DFT results

compound; symmetry; system; method; remark; result; measured
MgCd3O4; P3m1; +0.5% uniaxial strain along [0001]; LDA; -; "lattice parameter along the a axis 3.457 Å; c 11.38 Å; mass density 6.003 g/cm³; mean nearest-neighbour distance 2.087 Å; minimum distance from Cd to its nearest neighbors 2.153 Å; distance from Cd to its farthest first-shell neighbor 2.181 Å"; -
Ti2CuNiAl8; P4/mmm; -; SevenNet-l3i5 (machine-learned potential); -; "shear modulus (VRH average) 43.57 GPa; Young's modulus E in the Hill approximation 113.7 GPa; elastic stiffness c11 117.2 GPa; elastic stiffness c12 80.18 GPa; elastic stiffness c13 74.17 GPa; elastic stiffness c33 203.0 GPa"; -
SnSe2; -; free-standing 2D crystal, +3% biaxial strain in its plane; HSE06; -; electron affinity χ 5.18 eV; -
TaCr5N6; P-6m2, no. 187; +1.5% biaxial strain in the (0001) plane; PBEsol; -; density of electronic states g(E) within roughly 0.4 eV on either side of the Fermi level 0.698 states/eV per atom; -
Sb3GaSe4Te2; -; sheet; GLLB-SC; -; theoretical minimum direct energy gap 1.053 eV; -
AgY2Ge2; P4/mbm, no. 127; +2% biaxial strain in the (100) plane; PBEsol; -; atomic volume 21.9 Å^3/atom; -
ilmenite-type MnNiO3; -; +4.5% uniaxial strain along [1-100], other dimensions held; r2SCAN; "not the ground state; doubtful"; hole conductivity effective mass (directional harmonic mean) 1.856 mₑ; -
CoCu5Sn6; R-3, no. 148; +3% biaxial strain in the (0001) plane; RPBE; -; density of electronic states g(E) within roughly 0.4 eV on either side of the Fermi level 0.518 states/eV per atom; -
rocksalt ZrC; Fm-3m, no. 225; -; r2SCAN; -; atomic volume 13.1 Å^3/atom; volume = 12.98 Å³/atom (298 K, diffraction)
ordered Si0.5Ge0.5; Pmma, no. 51; -; PBEsol; -; theoretical minimum direct energy gap 0.496 eV; -
WReSeTe3; Pm; -; optB88-vdW; -; atomic volume 25.7 Å^3/atom; -
RuWO5; P4/nmm, no. 129; -; MACE-MPA-0 (machine-learned potential); doubtful: it relaxed to a cell whose proportions differ from the given one's by over 8%; bulk modulus B0 88 GPa; -